Computed values

1. HfMnAu6 (space group C2/m): r2SCAN DOS near EF (about ±0.2 eV) 0.340 states/eV per atom, spin polarization near the Fermi level -8.86 %, isotropic shear modulus μ (Hill approximation) 38.42 GPa, E_VRH 106.3 GPa, maximum local spin moment 4.448 μB, ν (Hill average) 0.383
2. VTiPtSe6 (space group P3m1): LDA DOS near EF (about ±0.2 eV) 0.430 states/eV per atom, spin polarization near the Fermi level 39.32 %, maximum local spin moment 1.138 μB
3. NbWS4 (space group R3m): HSE06+D3(BJ) DOS near EF (about ±0.2 eV) 0.318 states/eV per atom
4. MgYRh2Ga2 (space group P-3m1): WC DOS near EF (about ±0.2 eV) 0.346 states/eV per atom
5. TaIr3Al2 (space group P4/mmm), at 5 GPa: PBEsol DOS near EF (about ±0.2 eV) 0.259 states/eV per atom
6. V2WSi6 (space group C222), +2% strain applied along the [001] axis: r2SCAN+SOC DOS near EF (about ±0.2 eV) 0.476 states/eV per atom, total energy per atom referenced to zero strain 6.573 meV per atom, σ (uniaxial, tension positive) 7.780 GPa
7. Pt3Si (space group Pm-3m): PBEsol DOS near EF (about ±0.2 eV) 0.366 states/eV per atom, average vF 3.313 10⁵ m/s, isotropic shear modulus μ (Hill approximation) 69.97 GPa, E_VRH 192.7 GPa, elastic modulus C11 340.3 GPa, elastic modulus C12 222.5 GPa
8. NbPdNO (space group P4/nmm): LDA DOS near EF (about ±0.2 eV) 0.541 states/eV per atom
9. InAl3N2As2 (space group R3m): PBEsol DOS near EF (about ±0.2 eV) 0.114 states/eV per atom
10. CsCl-type iron monoaluminide, +1.6% biaxial strain parallel to (111): PBEsol DOS near EF (about ±0.2 eV) 1.130 states/eV per atom, average vF 3.047 10⁵ m/s, spin polarization near the Fermi level -75.31 %, maximum local spin moment 0.750 μB, total energy per atom referenced to zero strain 7.843 meV per atom, mean in-plane stress σ∥ (positive = tensile) 6.592 GPa [measured: unstrained FeAl (Pm-3m): ordered moment 0 μB (for Fe)]
11. TaPd (space group P4/nmm), uniaxially strained by +2% along [100], zero transverse strain: MS-PBEl DOS near EF (about ±0.2 eV) 0.518 states/eV per atom, average vF 4.664 10⁵ m/s, total energy per atom referenced to zero strain 5.499 meV per atom, σ (uniaxial, tension positive) 5.394 GPa
12. W2Ta3Ni (space group P4/mmm), strained +6.75% in shear between [001] and [100]: HSE06 DOS near EF (about ±0.2 eV) 0.692 states/eV per atom, total energy per atom referenced to zero strain 16.78 meV per atom, shear stress 4.980 GPa
13. URuGa (space group P-62m), +2.25% strain applied along the [0001] axis: mBEEF DOS near EF (about ±0.2 eV) 1.577 states/eV per atom, spin polarization near the Fermi level 52.88 %, maximum local spin moment 1.957 μB
14. bcc elemental iron, +1% biaxial strain parallel to (110): LDA DOS near EF (about ±0.2 eV) 0.987 states/eV per atom, average vF 4.205 10⁵ m/s, spin polarization near the Fermi level 38.00 %, maximum local spin moment 2.026 μB, E_MCA (positive: easy axis, negative: easy plane) -0.010 meV per atom, magneto-crystalline anisotropy energy (MAE) per volume (positive values favour an easy axis) -0.144 MJ/m³ [measured: unstrained Fe (Im-3m): ordered moment 2.18 μB (for Fe, net of 3d and 4s parts, neutron diffraction); unstrained Fe (bcc, Im-3m): magnetic anisotropy constant 0.048 MJ/m³ (300 K)]
15. Ru9Ni (space group P-6m2), -1.2% biaxial strain parallel to (0001): r2SCAN DOS near EF (about ±0.2 eV) 0.855 states/eV per atom, total energy per atom referenced to zero strain 8.703 meV per atom, mean in-plane stress σ∥ (positive = tensile) -8.745 GPa
16. NbNi5 (space group F-43m), at 3 GPa: SCAN DOS near EF (about ±0.2 eV) 0.695 states/eV per atom
17. Sr2HfSnSe6 (space group P4mm): r2SCAN DOS near EF (about ±0.2 eV) 0.382 states/eV per atom
18. WReSeS3, sheet, +1% uniaxial strain along a shortest lattice vector: PBEsol DOS near EF (about ±0.2 eV) 0.476 states/eV per atom, total energy per atom referenced to zero strain 0.817 meV per atom, in-plane uniaxial stress (+ tensile, − compressive) 0.995 N/m
19. Mn2Fe3Ni3 (space group R-3m): r2SCAN DOS near EF (about ±0.2 eV) 0.753 states/eV per atom, spin polarization near the Fermi level -58.91 %, maximum local spin moment 3.521 μB
20. MnFe5Ga2 (space group I4/mmm): PBEsol+SOC DOS near EF (about ±0.2 eV) 1.096 states/eV per atom, maximum local spin moment 2.333 μB, maximum absolute local orbital moment 0.045 μB
21. LaYFe2CGe2 (space group Cm), -0.5% uniaxial strain along [100]: r2SCAN DOS near EF (about ±0.2 eV) 0.498 states/eV per atom, total energy per atom referenced to zero strain 0.307 meV per atom, σ (uniaxial, tension positive) -1.074 GPa
22. Ga3Sb2 (space group R-3m): PBEsol DOS near EF (about ±0.2 eV) 0.463 states/eV per atom
23. MoIrNi (space group P21/m), -1% biaxial strain in the (001) plane: LDA DOS near EF (about ±0.2 eV) 0.748 states/eV per atom
24. purple plague (AuAl2) (space group Fm-3m), -2% biaxial strain in the (111) plane: PBEsol DOS near EF (about ±0.2 eV) 0.296 states/eV per atom, average vF 10.68 10⁵ m/s, total energy per atom referenced to zero strain 7.927 meV per atom, mean in-plane stress σ∥ (positive = tensile) -3.702 GPa
25. AgPd4NiSn2 (space group Amm2): PBEsol DOS near EF (about ±0.2 eV) 0.457 states/eV per atom
26. Sc4TiCd5 (space group P4/mmm), +1% biaxial strain parallel to (110): HISS DOS near EF (about ±0.2 eV) 0.472 states/eV per atom, spin polarization near the Fermi level -6.11 %, maximum local spin moment 1.253 μB
27. Fe7Pd (space group I4/mmm): r2SCAN DOS near EF (about ±0.2 eV) 0.423 states/eV per atom, spin polarization near the Fermi level -39.32 %, isotropic shear modulus μ (Hill approximation) 72.53 GPa, E_VRH 192.0 GPa, elastic modulus C11 285.8 GPa, elastic modulus C12 101.5 GPa
28. Sr2Ir (space group I4/mcm): r2SCAN+D3(BJ)-ATM DOS near EF (about ±0.2 eV) 0.488 states/eV per atom, relative total energy (Fm-3m phase taken as zero) 2.88 meV per atom
29. beta1-Cu3Al (space group Fm-3m), +1% uniaxial strain along [111]: MS1 DOS near EF (about ±0.2 eV) 0.260 states/eV per atom, average vF 12.01 10⁵ m/s, total energy per atom referenced to zero strain 0.550 meV per atom, σ (uniaxial, tension positive) 2.911 GPa
30. NbW2AgAl5 (space group C2), +1% biaxial strain parallel to (100): r2SCAN DOS near EF (about ±0.2 eV) 0.505 states/eV per atom, total energy per atom referenced to zero strain 1.710 meV per atom, mean in-plane stress σ∥ (positive = tensile) 1.730 GPa
31. NbCr2Se5S (space group Cm): TM DOS near EF (about ±0.2 eV) 0.369 states/eV per atom, spin polarization near the Fermi level 39.13 %, maximum local spin moment 2.644 μB
32. TaPt6Sn (space group P4/mmm): PBEsol DOS near EF (about ±0.2 eV) 0.534 states/eV per atom, isotropic shear modulus μ (Hill approximation) 77.91 GPa, E_VRH 211.4 GPa, elastic modulus C11 355.9 GPa, elastic modulus C12 200.7 GPa, elastic modulus C13 193.0 GPa